First-principles data

Calculations on AlGaIn2Sb4 in Cm with PBEsol yield a formation energy from the elements of -0.09 eV per atom.
Calculations on CdF2 in P6222 with LDA (remark: doubtful: it includes the strain energy of another functional's geometry) yield a formation energy from the elements of -1.99 eV per atom. In the lab, CdF2 (Fm-3m) shows a formation enthalpy of -700 kJ/mol (298 K, thermochemical tables).
With PBE+D3(BJ), we obtain for AuGaSeTe in P-3m1 a formation energy from the elements of -0.12 eV per atom.
Calculations on beta-In2Se3 in R-3m with PBE+D3 yield a formation energy from the elements of -0.54 eV per atom. In experiments on In2Se3 (hexagonal), the formation enthalpy is -343 kJ/mol.